Computed values

N12 run on niobium diarsenide (C2/m), -1.5% (100) biaxial strain finished: volume = 17 Å³ per atom [measured: unstrained NbAs2 (C2/m): volume = 18.01 Å³/atom (295 K, diffraction)]
r2SCAN run on Ca2Rh3As (R-3m), +1% biaxial strain in the (0001) plane, other dimensions held finished: lowest optical phonon at the zone centre (negative if imaginary) = 81.11 cm⁻¹
PBEsol run on hafnium monoboride (Cmcm) finished: transverse speed of sound in a polycrystal = 3.672 km/s, elastic Debye temperature = 516.8 K
PET-MAD-S 1.6 (machine-learned potential) run on Hf2NbN2 (R3m) finished: volume = 13 Å³ per atom
PBEsol run on VNb5N6 (vanadium niobium nitride) (R32) (remark: doubtful) finished: resistivity from phonons at 300 K (in the basal plane) = 28.95 μΩ cm, resistivity from phonons at 300 K (along c) = 41.78 μΩ cm, electron-phonon coupling constant λ = 0.099, electrons' mean free path at 300 K = 19.40 nm
PBEsol run on Ba2Pd2Si3Ge3 (C2) finished: density = 6.508 g/cm³, mean distance to the nearest neighbour = 2.655 Å, lattice constant a = 6.329 Å, lattice constant b = 10.08 Å, lattice constant c = 6.315 Å, β of the conventional cell = 90.60 °
MACE-MPA-0 (machine-learned potential) run on Hg4SSe2Te (Pmm2) finished: bulk modulus = 40 GPa
TASK run on Sr2CrNbO6 (strontium chromium niobium oxide) (C2/m) (remark: not the ground state) finished: net moment = 0.3 μB per atom
PBEsol run on MnIrRhSn intermetallic (Pmmm) (remark: not the ground state) finished: bulk modulus = 207 GPa
AM05 run on Mg4Sn3GeP8 (P1) (remark: doubtful: it includes the strain energy of another functional's geometry) finished: energy of formation = -0.3 eV per atom
r2SCAN run on BaNiCuSi (P63mc) finished: energy of formation = -0.4 eV per atom
vdW-DF2 run on Mg2Cd3SSe4 (R3m), -0.75% biaxial strain in the (0001) plane finished: calculated band gap = 0.6 eV
RS-DDH run on β-cristobalite silica (I-42d), uniaxial [100] strain of +3% finished: calculated smallest direct gap = 10.07 eV [measured: unstrained SiO2 (P42/mnm): optical gap = 8.75 eV (single crystal, 290 K, optical absorption threshold)]
PBEsol run on K2NiF4-type barium orthostannate, uniaxial [100] strain of +4.5% (remark: without LO-TO splitting) finished: top optical phonon = 623 cm⁻¹
PBEsol run on MgH4O2BrCl (Cm) finished: lowest optical phonon at the zone centre (negative if imaginary) = 52.94 cm⁻¹, mean electronic relative permittivity = 2.595, long-wavelength refractive index (mean over directions) = 1.611
WC run on RbLaSSe (R3m) finished: calculated smallest direct gap = 2.574 eV
HSE06 run on TaMn4Ru intermetallic (F-43m), +1% (111) biaxial strain (remark: without LO-TO splitting) finished: top optical phonon = 382 cm⁻¹
r2SCAN run on BaCaZnBi2 intermetallic (Cmc2_1), +1.5% (001) biaxial strain finished: lattice constant a = 4.841 Å, lattice constant b = 18.88 Å, lattice constant c = 7.454 Å, density = 6.441 g/cm³, mean distance to the nearest neighbour = 3.091 Å, shortest distance from Ca to its first shell of neighbours = 3.250 Å
MEAM (force field) run on MnFe7 intermetallic (Fm-3m) finished: longitudinal speed of sound in a polycrystal = 5.412 km/s, transverse speed of sound in a polycrystal = 2.415 km/s, elastic Debye temperature = 355.9 K
r2SCAN run on CSi2Ge2 (Cm) finished: mean distance from the C site to its 4 nearest neighbours = 2.023 Å
LDA run on Y2Se2Te (P-3m1) finished: volume = 27 Å³ per atom
AM05 run on Sn2GePb5 (Cmm2), +3% (001) biaxial strain finished: volume = 38 Å³ per atom
r²SCAN+rVV10 run on Si3Te4 (R-3m), lattice parameters set to Ge3Te4 values finished: lowest optical phonon at the zone centre (negative if imaginary) = 30.97 cm⁻¹
MACE-MPA-0 (machine-learned potential) run on VCo3S4 (vanadium cobalt sulfide) (P-43m) finished: energy of formation = -0.5 eV per atom
r²SCAN+SOC run on ordered Sr0.5Ca1.5Cu (P4mm) finished: density of states within about 0.2 eV of the Fermi level = 0.889 states/eV per atom
r2SCAN run on CuNbO3 (copper niobium oxide) (C2/m), +1% (001) biaxial strain finished: lowest optical phonon at the zone centre (negative if imaginary) = 36.19 cm⁻¹
vdW-DF-C09 run on Ti4Rh intermetallic (R-3m) finished: density of states within about 0.2 eV of the Fermi level = 1.077 states/eV per atom
PET-OMat-S (machine-learned potential) run on AuIn4 intermetallic (Ccce) finished: elastic Debye temperature = 99.36 K
LAK run on ZrCuIn2 (P4/mmm) finished: density of states within about 0.2 eV of the Fermi level = 0.341 states/eV per atom, mean Fermi velocity = 6.301 10⁵ m/s
PET-OMat-S (machine-learned potential) run on Be2SnGeAs4 (I-4), +1% (001) biaxial strain finished: volume = 22 Å³ per atom
vdW-DF-cx run on strontium carbide (P4_2/mnm) (remark: without LO-TO splitting) finished: top optical phonon = 1870 cm⁻¹ [measured: SrC2 (I4/mmm): highest zone-centre phonon = 1847 cm⁻¹ (powder, Raman)]
HSE06 run on SrZn2Bi2 intermetallic (P-3m1) finished: density of states within about 0.2 eV of the Fermi level = 0.039 states/eV per atom, shear modulus (Hill average) = 12.77 GPa, Young's modulus (Hill average) = 34.58 GPa, Poisson's ratio (Hill average) = 0.354, longitudinal speed of sound in a polycrystal = 2.807 km/s, transverse speed of sound in a polycrystal = 1.335 km/s